Simulation summary

crystal; space group; system; functional; remark; atomic volume [Å³/atom]; measured
orthorhombic Mg2O6ScTa; Pmm2, orthorhombic; -; LDA; doubtful: it relaxed to a cell whose proportions differ from the given one's by over 8%; 12.6; -
tetragonal SZr; P4/nmm, tetragonal; -2.25% (001) biaxial strain; r2SCAN; -; 17.7; unstrained SZr (P4/nmm): volume 19.88 Å³/atom (diffraction)
trigonal C2SiTi; P3m1, trigonal; +3.6% (0001) biaxial strain; PET-OMAD-S+D3(BJ) (machine-learned potential); -; 11.9; -
trigonal HfN3NbTi; P3m1, trigonal; -; r2SCAN; -; 10.6; -
orthorhombic ordered Sn0.4Si0.1Ge0.5; Imm2, orthorhombic; -1.5% (001) biaxial strain; GFN1-xTB (tight binding); -; 26.9; -
Mn5Ir4Pd11B; P4/mmm; -; PBE; -; 14.6; -
tetragonal ordered ZnS0.5Se0.5; P-4m2, tetragonal; -0.5% uniaxial deformation along [100]; Stillinger-Weber (force field); -; 21.4; -
cubic FH3Na4; Pm-3m, cubic; -; PET-OMat-S (machine-learned potential); -; 13.7; -